At the rMS-RPBEl level, La2PdPtGa4Al8 (I4/mmm) (remark: doubtful: the cell isn't fully relaxed) shows an atomic volume of 19.1 Å3/atom.
At the rVV10 level, a nanosheet of HfSSe (C2/m) (1-layer-thick film) shows a cleaving energy of 0.37 J m-2.
According to DFT (PBEsol), Ta3Mo (Fm-3m) has a N(E) within ~0.4 eV of EF of 1.071 states/eV per atom.
According to r2SCAN meta-GGA, IrCo2Ni (P4/mmm) has a lattice parameter a of 3.592 Å and a cell length c of 3.676 Å.
According to r2SCAN meta-GGA, Mg3Sc3CuGe2 (P-62m) has a formation energy of -0.56 eV per atom.
According to DFT (PBEsol), a neutral magnesium monovacancy in MgZnAl4O8 (R3m) (supercell size: 56 atoms, reference: pure elements) has an energy of formation of 8.45 eV.
At the vdW-DF2 level, the (100) surface of Ba4Sr4Ca5 (I4/m) (7.4 Å film) shows a workfunction of 2.69 eV.
At the PBEsol+DMFT level, the (10-10) facet of WCo (P6_3/mmc) (4.1 Å thick film) shows a largest paramagnetic-state d-shell local moment at long times of 0.340 μ_B, a largest equal-time local magnetic moment of any d shell of 1.498 μ_B and a quasi-particle mass in units of the bare band mass of 1.353.
According to DFT (PBEsol), a neutral gallium monovacancy (site 1 of 3) in InGa3N4 (R3m) (32-atom supercell) (remark: doubtful: the moment doesn't fit the electron count, so bands are partly filled on this k-mesh) has a net spin magnetic moment per cell of 2.747 μ_B and a largest atomic spin magnetic moment of 0.439 μ_B.
At the DFT (PBEsol) level, a neutral scandium antisite on the yttrium site (site 2 of 4) in Y4ScSe7 (Cm) (supercell size: 36 atoms, reference: pure elements) shows an energy of formation of 0.44 eV.
According to HSEsol, SrIrNiZn (R3m) has a N(E) within ~0.2 eV of EF of 0.381 states/eV per atom and a mean carrier speed at the Fermi energy of 5.555 10⁵ m/s.
At the HSE06 hybrid DFT level, Sr4CdCuP2As2 (Cm) (remark: doubtful: it includes the strain energy of another functional's geometry) shows a formation energy of -0.95 eV per atom.
At the HSE06 hybrid DFT level, La2Rh2Zn (C2/c) shows a N(E) within ~0.2 eV of EF of 0.428 states/eV per atom.
At the r2SCAN+rVV10 level, nickel at the bismuth position (site 2 of 2) in GeBi4Te7 (P-3m1) (on 1 of 12 sublattice sites) shows a ΔE_sub of 1.41 eV.
At the DFT (PBEsol) level, the (1 0 0) facet of V2Co2Au (P4/mbm) (13.6 Å thick film) shows an average nearest-neighbour interatomic distance of 2.415 Å, a slab thickness between the outermost nuclei of 12.09 Å and a shortest interatomic distance of 2.297 Å.
At the r2SCAN+D3(BJ)-ATM+SOC level, the (1 1 0) facet of TaPtCuZn (F-43m) (17.4 Å thick film) (remark: doubtful: it includes the strain energy of another functional's geometry) shows an E_surf of 2.30 J m-2.
At the PBEsol+D3(BJ) level, a neutral antimony monovacancy (site 3 of 3) in GaAl5As3Sb3 (Cm) (supercell size: 24 atoms, reference: pure elements) (remark: doubtful: it includes the strain energy of another functional's geometry) shows an energy of formation of 3.42 eV.
At the DD-RSH-CAM level, Mg10SeSTe8 (C222) shows a calculated band gap of 3.53 eV.
According to DFT (PBEsol), Ba3Ag8 (Immm) has a K0 of 44 GPa.
At the DFT (PBEsol) level, Se substituting for Te in Sn2AsTe (R-3m) (1 in 7) shows a ΔE_sub of -0.22 eV.
At the HSE06 hybrid DFT level, NaHS (R3m) shows an atomic volume of 17.3 Å3/atom.
At the HSE12s+SOC level, the (010) surface of Cu2HgSiS3Se (Cm) (3.9 Å film) (remark: doubtful: it includes the strain energy of another functional's geometry) shows an E_surf of 0.40 J m-2.
At the HSEsol level, Mg2Er (P63/mmc) shows a N(E) within ~0.4 eV of EF of 0.789 states/eV per atom, a degree of spin polarisation around EF of 12.68 % and a largest atomic spin magnetic moment of 3.184 μ_B. Measurements on it find an ordered moment of 7.6 μB (for Er, 3.7 K, neutron powder diffraction).
According to r2SCAN+D3(BJ), a neutral vanadium antisite on the iodine site in NbVI6 (P-31m) (24-atom supercell) (remark: doubtful) has a net spin magnetic moment per cell of 5.953 μ_B and a largest atomic spin magnetic moment of 2.630 μ_B.
According to HSE06 hybrid DFT, lead at the titanium position in ramsdellite TiO2 (on 1 of 8 sublattice sites) has a lattice parameter a of 9.617 Å, a unit-cell parameter b of 3.004 Å, a cell length c of 4.944 Å, an average distance from the dopant site to its 6 nearest neighbors of 2.129 Å and an atomic volume change ΔΩ/Ω0 of 4.806 %.
At the DFT (PBEsol) level, CsAgF3 (Cmmm) shows a N(E) within ~0.4 eV of EF of 0.263 states/eV per atom.
At the HSE06 hybrid DFT level, the (110) surface of AuAg5 (P4/mmm) (6.1 Å film) (remark: doubtful) shows a workfunction of 4.27 eV.
According to r2SCAN meta-GGA, chromium at the cobalt position in CoPtF6 (R-3) (on 1 of 4 sublattice sites) has a ΔE_sub of -2.12 eV.
At the DFT (PBEsol) level, GdCuAl4Ge2 (C2/m) shows a lattice parameter a of 7.133 Å, a unit-cell parameter b of 4.121 Å, a cell length c of 10.43 Å, a mass density of 5.276 g cm⁻³, an average nearest-neighbour interatomic distance of 2.540 Å and an avg. distance from Cu to its 8 NNs of 2.473 Å.
At the r2SCAN meta-GGA level, a neutral carbon monovacancy in Sc4CNO2 (I4/mmm) (supercell size: 40 atoms, reference: pure elements) shows an energy of formation of 2.01 eV.
According to DFT (PBEsol), a neutral arsenic monovacancy (next to 3 Al and 1 Ga) in GaAl3PAs3 (P3m1) (32-atom supercell) (remark: doubtful: the moment doesn't fit the electron count, so bands are partly filled on this k-mesh) has a net spin magnetic moment per cell of 0.667 μ_B and a largest atomic spin magnetic moment of 0.052 μ_B.
At the r2SCAN meta-GGA level, sulfur at the boron position in Ni2B (I4/mcm) (on 1 of 8 sublattice sites) shows a lattice parameter a of 4.968 Å, a cell length c of 4.306 Å, an average distance from the dopant site to its 10 nearest neighbors of 2.240 Å and an atomic volume change ΔΩ/Ω0 of 3.880 %.